- tetragonal Fe₂CoSnN (P4/mmm, #123), V_Fe×, 30-atom supercell, referenced to the pure elements: PBEsol formation energy E_f 0.22 eV
- Sc4PtAu2Zn (R-3m), (11-20) surface, 9.4 Å film: r2SCAN average nearest-neighbor distance 2.750 Å, slab thickness between the outermost nuclei 7.333 Å, shortest nearest-neighbor distance 2.670 Å
- A15 Nb3Al (Pm-3n), Cd substituting for Nb, 1 in 24: PBEsol energy of substitution 0.32 eV
- tetragonal Sr₂IrCuO₆ (100) (I4/m, #87), 8.0 Å thick film: PBEsol (remark: not the ground state) N(E) within ~0.2 eV of EF 0.509 states/eV per atom, spin polarization near the Fermi level 22.91 %, largest single-site spin moment (m_max) 0.871 μ_B
- tetragonal SrRh₂Zn₂ (100) (I4/mmm, #139), 4.3 Å thick film: HSE06 (remark: doubtful) work function 3.25 eV
- orthorhombic Fe₅Pt₄Ni (110) (Pmmm, #47), 4.3 Å thick film: HSE06 (remark: doubtful) spin polarization near the Fermi level -9.14 %
- tetragonal La₂Ag₃CuAl₄ (P4̄m2, #115), Ga_Al (site 2 of 3), 12.5% Ga doping: HSE12s N(E) within ~0.4 eV of EF 0.508 states/eV per atom
- tetragonal La₂Pt₄AlGe₃ (P4̄m2, #115), Pt_Ge× (4-fold site), 30 atoms/cell: r2SCAN mean outward relaxation of the nearest neighbours around the defect 0.148 Å, maximum host-atom displacement 0.311 Å
- rhombohedral Hf₂Ti₂CN₃ (R3m, #160), Nᵢ×, 32-atom supercell, referenced to the pure elements: PET-OMat-S (machine-learned potential) formation energy E_f 2.99 eV
- cubic Ca₂ScTaO₆ (Fm3̄m, #225): r2SCAN electron band mass 0.56 m_e
- monoclinic Ti₃NbCo₈ (Cm, #8), Ta_Ti (next to 12 Co and 4 Ti), site fraction 1/9: BEEF-vdW (remark: doubtful: it includes the strain energy of another functional's geometry) energy of substitution 0.23 eV
- Mn2FeAl3 (P4/mmm), (101) surface, 5.4 Å film: HSE06 (remark: doubtful) work function 3.84 eV
- tetragonal Rh₃CuAl₂ (P4/mmm, #123): PBEsol atomic volume 12.9 Å³ per atom
- cubic Nb₆PtAl (Pm3̄, #200): PBEsol+DMFT largest long-lived d-shell local moment in the paramagnetic state 0.177 μ_B, maximum short-time (τ = 0) d-shell moment 1.743 μ_B, quasiparticle mass enhancement 1.139
- orthorhombic CdHg₃Te₄ (Amm2, #38): r2SCAN a-axis length 4.652 Å, b 9.293 Å, lattice parameter c 13.12 Å
- monoclinic Nb₂CoSi₂ (010) (C2/m, #12), 7.3 Å thick film: r²SCAN+rVV10 N(E) within ~0.2 eV of EF 0.796 states/eV per atom
- monoclinic Cu₄C₄N₄SeS₃ (Cm, #8): HSE06 E_f 0.12 eV per atom
- tetragonal Y₂ScZn (P4mm, #99): r²SCAN+SOC (remark: doubtful: it includes the strain energy of another functional's geometry) E_f -0.17 eV per atom
- tetragonal Cd₂SeTe (P4/nmm, #129): r2SCAN N(E) within ~0.2 eV of EF 0.217 states/eV per atom
- La₃RuIn, (101̄0) thin film, film thickness ~13 Å, plane indexed on the ordered lattice, Lu replacing the outermost La atoms: r2SCAN calculated energy gap 0.00 eV
- hexagonal Ba₅Al₆ (P6̄m2, #187), Rb_Ba (5-fold site), site fraction 1/15: BEEF-vdW N(E) within ~0.4 eV of EF 0.655 states/eV per atom
- tetragonal Y₂ZnAl (110) (P4/mmm, #123), 5.0 Å thick film: WC (remark: doubtful: it includes the strain energy of another functional's geometry) surface formation energy 1.40 J/m²
- tetragonal Mn₂ZrGe₂ (100) (I4/mmm, #139), 5.6 Å thick film: HSE06 magnetic moment per atom 1.49 μB per atom
- tetragonal MoIr₃Al₂ (P4/mmm, #123): MACE-MPA-0 (machine-learned potential) (remark: without LO-TO splitting) highest Γ-point phonon frequency 356 cm⁻¹
- orthorhombic Nb₃SnC (Cmcm, #63): r2SCAN N(E) within ~0.4 eV of EF 0.552 states/eV per atom
- monoclinic BaSr₂Fe₂Si₄O₁₄ (C2, #5): r2SCAN atomic volume 12.8 Å³ per atom
- Ag5Al3 (R3m), Li substituting for Ag (site 4 of 5), 1 in 20: r2SCAN (remark: doubtful) N(E) within ~0.4 eV of EF 0.265 states/eV per atom
- orthorhombic Ta₃Ir₂PdGaAl₂ (Amm2, #38): PBEsol N(E) within ~0.4 eV of EF 0.500 states/eV per atom
- NbSn2 (I4/mmm): PET-MAD-S 1.6 (machine-learned potential) atomic volume 20.6 Å³ per atom; vs observed: NbSn2 (Fddd): volume 22.12 Å³/atom (diffraction)
- Ag3ICl2Br6 (C2/m): PBEsol+D3 directional harmonic mean hole mass ⟨1/mh*⟩⁻¹ 1.071 m_e
- hexagonal Sc₆PtTe₂ (101̄0) (P6̄2m, #189), 20.1 Å thick film: HSE12 N(E) within ~0.2 eV of EF 0.657 states/eV per atom
- GaAl3P4 (Pmm2), Sn substituting for Al (site 1 of 2), 1 in 12: vdW-DF3-opt2 (remark: doubtful: it includes the strain energy of another functional's geometry) energy of substitution 2.25 eV